Computed values

- Ba2CrTaO6 in Fm-3m: DFT-r2SCAN mean atomic volume 13 Å3/atom
- Sc3Hf2Si3 in P63/mcm: DFT-r2SCAN net spin moment 0.0 Bohr magnetons per atom
- cubic Ba2 Lu1 O6 Sb1 in Fm-3m, no. 225: DFT-r2SCAN mean atomic volume 15 Å3/atom
- orthorhombic Fe1 Ni1 O4 V1 in Imma, no. 74: r2SCAN+U heat of formation -1.9 eV per atom
- monoclinic B3 Lu1 O6 in Cc, no. 9: DFT-PBE theoretical bandgap energy 5.4 eV
- triclinic Ir1 Na2 O4 in P-1, no. 2: DFT-r2SCAN mean atomic volume 13 Å3/atom
- orthorhombic B3 Co1 Ti1 in Cmcm, no. 63: DFT-r2SCAN shear modulus 229 GPa, elastic modulus 539 GPa
- rhombohedral yttrium metaborate in R3, no. 146: DFT-r2SCAN heat of formation -2.9 eV per atom
- Na2WO4 in Fd-3m: DFT-HSE06 mean atomic volume 14 Å3/atom; vs experimental value: volume 13.59 Å³/atom (298 K, diffraction)
- monoclinic As3 Ba1 in C2/m, no. 12: DFT-PBE crystallographic density Dx 5.31 g cm⁻³, E_compound − E_competing phases -16 meV atom⁻¹, cohesive energy 3.34 eV per atom, Fermi-level density of states 0.09 per eV per atom
- monoclinic Ge4 Pt3 Y4 in C2/m, no. 12: DFT-r2SCAN crystallographic density Dx 9.39 g cm⁻³, cohesive energy 5.56 eV per atom, Fermi-level density of states 0.411 per eV per atom
- permingeatite (Cu3SbSe4): DFT-HSE06 heat of formation -0.3 eV per atom; vs experimental value: formation enthalpy -178 kJ/mol (at 298 K, by electromotive force measurements)
- rhombohedral F8 Fe3 Na2 in R-3m, no. 166: r2SCAN+U crystallographic density Dx 3.43 g cm⁻³
- KTaS2 in P63/mmc: DFT-r2SCAN mean atomic volume 20 Å3/atom
- LaMo4C4 in I4/m: DFT-r2SCAN K0 203 GPa
- calcite-type aluminium orthoborate: evGW0 theoretical bandgap energy 9.8 eV
- double perovskite La2MgIrO6: DFT-r2SCAN net spin moment 0.1 Bohr magnetons per atom
- BeCrF4 in C2/c: r2SCAN+U+rVV10 heat of formation -3.0 eV per atom
- tetragonal N3 Pa1 Sb2 U2 in P4/nmm, no. 129: DFT-r2SCAN (remark: the magnetic order is undecided) maximum atomic magnetic moment μ_max 1.55 μ_B, μ_0M_s 0.29 T, magnitude of the spin polarization at the Fermi level 89 %, energy of the lowest non-ferromagnetic order relative to the ferromagnetic state 2 meV per magnetic atom
- high-temperature clinoenstatite (MgSiO3) in C2/c: DD-r2SCANH theoretical bandgap energy 8.9 eV; vs experimental value: MgSiO3 (enstatite, Pbca): band gap 8.8 eV (300 K, normal-incidence specular reflectance)
- monoclinic F4 Nb1 O3 Ta1 in P21, no. 4: r2SCAN+rVV10 theoretical direct band gap 3.87 eV
- tetragonal Cr1 Li1 O6 Ti2 in I41/amd, no. 141: DFT-r2SCAN mean atomic volume 10 Å3/atom
- rhombohedral Cr4 Mn5 Mo2 in R-3m, no. 166: DFT-PBEsol heat of formation 0.1 eV per atom
- orthorhombic Pt3 Rb2 S4 in Fmmm, no. 69, start: r²SCAN: GW (G0W0 from r2SCAN) theoretical bandgap energy 2.5 eV